Computed values

## Sc4InN3 (P6_3/mmc, No. 194)
PBEsol results
modulus of elasticity in shear: 103 GPa
elastic modulus: 248 GPa

## D024 ZrPd3 (P6_3/mmc, No. 194)
r2SCAN results
modulus of elasticity in shear: 85 GPa
elastic modulus: 222 GPa

## RhHf7(P2O7)8 (P1, No. 1)
r2SCAN results
modulus of elasticity in shear: 36 GPa
elastic modulus: 75 GPa

## Sc5SiS4 (I4/m, No. 87)
r2SCAN results
modulus of elasticity in shear: 64 GPa
elastic modulus: 157 GPa

## Cr3Pt12Al (P4/mmm, No. 123)
r2SCAN results
modulus of elasticity in shear: 89 GPa
elastic modulus: 237 GPa

## Ni7Si (Fm-3m)
r2SCAN results
modulus of elasticity in shear: 104 GPa
elastic modulus: 271 GPa

## Si2BP (I-42d)
r2SCAN+rVV10 results
modulus of elasticity in shear: 106 GPa
elastic modulus: 248 GPa

## CoSn (P6/mmm)
PBEsol results
modulus of elasticity in shear: 81 GPa
elastic modulus: 204 GPa

## Cr2F5 (C2/c, No. 15)
r2SCAN+U results
modulus of elasticity in shear: 33 GPa
elastic modulus: 81 GPa

## HoMnO3 (Pnma)
r2SCAN+U results
modulus of elasticity in shear: 80 GPa
elastic modulus: 209 GPa

## V3Cr3C (Fd-3m, No. 227)
r2SCAN results
modulus of elasticity in shear: 137 GPa
elastic modulus: 350 GPa

## Sc3TlB (Pm-3m, No. 221)
LDA results
modulus of elasticity in shear: 58 GPa
elastic modulus: 144 GPa

## Sc3Al (P6_3/mmc, No. 194)
r2SCAN results
modulus of elasticity in shear: 45 GPa
elastic modulus: 111 GPa

## Zr2ZnIn3 (I41md)
r2SCAN results
modulus of elasticity in shear: 58 GPa
elastic modulus: 145 GPa

## ZrBeB (P6_3/mmc, No. 194)
r2SCAN results
modulus of elasticity in shear: 159 GPa
elastic modulus: 367 GPa

## Pb2B2O5 (P1, No. 1)
r2SCAN results
modulus of elasticity in shear: 28 GPa
elastic modulus: 71 GPa

## chalcostibite-type CuSbSe2
r2SCAN+rVV10 results
modulus of elasticity in shear: 25 GPa
elastic modulus: 63 GPa
experiment: Young's modulus 53 GPa

## Cu3SbSe4 (I-42m)
r2SCAN+rVV10 results
modulus of elasticity in shear: 23 GPa
elastic modulus: 62 GPa
experiment: shear modulus 19 GPa (298 K), Young's modulus 53 GPa (298 K)

## Rb2Pb2Se3 (C2/c)
r2SCAN+rVV10 results
modulus of elasticity in shear: 9 GPa
elastic modulus: 23 GPa

## Ba3MgTa2O9 (P-3m1, No. 164)
r2SCAN results
modulus of elasticity in shear: 90 GPa
elastic modulus: 225 GPa

## Y2Co2Si2C (C2/m)
r2SCAN results
modulus of elasticity in shear: 84 GPa
elastic modulus: 206 GPa

## InZr2S4 (P2/m)
r2SCAN results
modulus of elasticity in shear: 19 GPa
elastic modulus: 47 GPa

## SrV2O6 (C2/m, No. 12)
r2SCAN results
modulus of elasticity in shear: 22 GPa
elastic modulus: 52 GPa

## Sc2ZrO (Cmmm)
r2SCAN+rVV10 results
modulus of elasticity in shear: 60 GPa
elastic modulus: 151 GPa